- rock-salt lanthanum nitride: PET-OMat-S (machine-learned potential) volume 19 Å^3/atom; vs measured: volume = 18.50 Å³/atom (diffraction)
- ordered Na0.5Li0.5SnBr3 (space group R3, #146), Bi-for-Sn substitution (site 1 of 2), 1 of 6 replaced: DFT-PBEsol net spin magnetisation per cell 1 μB, maximum site-projected spin moment 0.338 μB